Calculated properties

When HfTiBS in P63mc is calculated with HSE06 hybrid DFT, the calculated band gap is 0.0 eV.
We ran DD-RSH-CAM on Ca₂SeH₂ in #139 (lattice parameters set to Sr₂SeH₂ values) and found that its calculated band gap is 3.3 eV.
We ran HSE06 hybrid DFT on Fe₅Ni in #123 (+3% strain along [001], no Poisson relaxation) (remark: not the ground state) and found that its calculated band gap is 0.0 eV.
We ran r2SCAN+SOC on Ag₂AuSbTe₄ in #121 and found that its calculated band gap is 0.0 eV.
When Na₄TlI₅ in #71 is calculated with HSE06 hybrid DFT, the calculated band gap is 3.8 eV.
In the lab, SnO2 (P42/mnm) shows a band gap of 3.5 eV (n-type electrode). We ran QSGW on rutile SnO2 in P42/mnm (+3.6% uniaxial strain along [001]) and found that its calculated band gap is 3.6 eV.
When Lu₂ZrN₂ in #166 is calculated with rVV10, the calculated band gap is 0.0 eV.
In experiments on YOF (R-3m), the band gap is 7.2 eV (powder). We ran DD-RSH-CAM+SOC on YOF (yttrium oxide fluoride) in #14 and found that its calculated band gap is 8.7 eV.
When LaAg₂Au₂In in #44 is calculated with TASK, the calculated band gap is 0.0 eV.
We ran DD-r2SCANH on CuInC₄N₄ in #215 and found that its calculated band gap is 6.7 eV.
In the lab, Mg0.5Zn0.5O (alloy) shows a band gap of 4.5 eV (film). When MgZnO2 in I-42d is calculated with TPSSh, the calculated band gap is 3.0 eV.
We ran r2SCAN meta-GGA on MgZn₃S₂Se₂ in #156 and found that its calculated band gap is 2.2 eV.